Computed values

Calculations on TiV2C3 (C2/m) with r²SCAN yield a shear modulus of 220 GPa and a Young's modulus of 531 GPa.
With r²SCAN, we obtain for α-ThSi2-type lanthanum disilicide a shear modulus of 42 GPa and a Young's modulus of 108 GPa.
Calculations on ScGaO3 (C2/m) with r²SCAN yield an electronic permittivity of 3.85, a lowest optical vibration at Γ of 95 cm⁻¹ and a highest vibration at Γ, with the longitudinal shift of 798 cm⁻¹.
Calculations on B4 Re1 U1 (Cmmm) with r2SCAN, with faces that PET-OMat relaxed and DFT didn't yield a formation energy of a 5 nm particle, from slabs that a learned potential alone relaxed of -0.382 eV per atom.
Calculations on C17 K1 Sc22 (P-1) with r²SCAN yield a surface energy of the lowest termination of the easiest face of 0.89 J/m².
With r²SCAN, we obtain for N12 Zr11 (R-3m) a net magnetic moment of 0.0 μB per atom.
Calculations on ThHf2O6 (P21/c) with HSE yield a volume of 13 Å³ per atom.
With HSE06+D3, we obtain for ZnCl2 (zinc(II) chloride) (P-3m1) a net magnetic moment of 0.0 μB per atom.
As measured, IrSe2 (Pnma) has a volume of 19.35 Å³/atom (diffraction). Calculations on IrSe2 (iridium(IV) selenide) (P-3m1) with r²SCAN yield a volume of 20 Å³ per atom.
Calculations on WMo2GaB3 (Cmcm) with r²SCAN yield a formation energy of -0.4 eV per atom.
With r2SCANh, we obtain for Ca2 O5 S1 (P21/c) a calculated least direct gap of 5.81 eV, a density of 3.06 g/cm³ and an energy above competing phases of 40 meV/atom.
With r²SCAN, we obtain for Cu1 Mn2 Pt5 (Cmmm) a formation energy of -0.5 eV per atom.
Experimentally, CuInTe2 (I-42d) has a formation enthalpy of -107.1 kJ/mol. Calculations on CuInTe2 (copper indium ditelluride) (Pmc21) with r2SCAN+rVV10 yield a formation energy of -0.3 eV per atom.
With r²SCAN, we obtain for the (0001) surface of Mg5Rh4Hg2 (R-3m) (another cut) a surface energy of 1.2 J/m².
Calculations on Ce1 Pt8 (R-3m) with r²SCAN yield a density of 17.15 g/cm³, an energy above competing phases of 111 meV/atom, a cohesive energy of 5.91 eV/atom and a states at Fermi level of 1.12 per eV per atom.
With r2SCAN+rVV10, against HSE06's band edges, we obtain for a H_i center in CuP2 (copper diphosphide) (P21/c) a defect's acceptor level, above the valence-band top of 0.78 eV and a defect's deepest level, from the nearer band edge of 0.72 eV.